Simulation summary

Calculations on the (110) surface of WMoSi4 in C2/m (8.9 Å film) with AM05 yield an E_vac − E_F of 4.86 eV.
With DFT (PBEsol), we obtain for LaSbRu2O6 in R3 (remark: doubtful: the average over energy may be far from the value at the Fermi level itself, and can even change the other way) a density of electronic states g(E) within roughly 0.4 eV on either side of the Fermi level of 0.643 states/eV per atom.
With DFT (r2SCAN), we obtain for Al7BN8 in P3m1 a theoretical band gap of 4.46 eV.
With r²SCAN+D3(BJ), we obtain for Bi_Pt (site 2 of 3) in Pt3Se5Te in P3m1 (1 in every 12 substituted) a density of electronic states g(E) within roughly 0.4 eV on either side of the Fermi level of 0.237 states/eV per atom.
With PET-OMat-S (machine-learned potential), we obtain for neutral V_Te in PdTe2 in Pa-3 (24-atom supercell, Te-rich conditions) a ΔE_f of 0.86 eV.
Calculations on a (110) thin film of AlAs (slab thickness of about 14 Å) with DFT (PBE) yield a conduction band minimum below the vacuum level of 4.51 eV.
With MS2, we obtain for a 2D sheet of 2H-S2Ta (1L nanosheet) (remark: doubtful: it includes the strain energy of another functional's geometry) a ΔE_f of -1.10 eV atom⁻¹.
Calculations on the (100) surface of LaSi in Cmcm (9.2 Å film) with DFT (PBE) yield an E_vac − E_F of 3.25 eV.
With revPBE, we obtain for a w-BN(11-20) slab (slab thickness = 5.1 Å) (remark: doubtful: it includes the strain energy of another functional's geometry) a surface energy γ of 1.89 J/m².
Calculations on a rhombohedral Sb(0001) slab in R-3m (slab thickness = 11.1 Å) with DFT (PBE) (remark: doubtful) yield a density of electronic states g(E) within roughly 0.2 eV on either side of the Fermi level of 0.063 states/eV per atom.
Calculations on a sheet of In2SeS in P-3m1 (1 layer) with PBE+D3(BJ) yield a cleavage energy of 0.30 J/m².
With DFT (PBE), we obtain for a hcp Co(0001) slab in P63/mmc (slab thickness = 14.1 Å) an E_vac − E_F of 4.95 eV. As measured, it has a work function of 5.1 eV (hcp, (0001) face, 300 K, photoemission).